Computed values

[DFT-PBEsol] Rb2Cd2Br5Cl (P4/m): calculated energy band gap = 1.39 eV
[r2SCAN+rVV10] monoclinic SeO2 (P2_1/m, monoclinic): net spin moment = 0.02 μB per atom
[r2SCAN+rVV10] rhombohedral PoTeSe (R3m, rhombohedral): calculated minimum vertical gap of the isolated monolayer minus its band gap = 0.18 eV, ionisation energy of a free-standing layer = 6.01 eV, vacuum-level shift from one side of a freestanding layer to the other = 0.56 eV, calculated Eg(monolayer) − Eg(bulk) = 0.45 eV, net magnetic moment per unit area of a freestanding monolayer = 0 μB per nm²
[HSEsol] tetragonal Cu2CdGeS4 (I-42m, tetragonal): volume per atom = 19.4 Å^3/atom [lab value: Cu2CdGeS4 (Pmn21): volume 19.85 Å³/atom (diffraction)]
[DFT-r2SCAN] Li5CrMn3As4 (Cm): density = 4.16 g/cm3, cohesive energy = 3.14 eV atom⁻¹
[DFT-PBE] tetragonal ordered Mg0.5Cd0.5Te (I-42d, tetragonal): net spin moment = 0.00 μB per atom
[DFT-r2SCAN] monoclinic K2RuBr6 (P2_1/c, monoclinic): formation energy per atom = -1.14 eV atom⁻¹
[DFT-r2SCAN] hexagonal Ta2V3Ge (P6_3/mmc, hexagonal): volume per atom = 14.9 Å^3/atom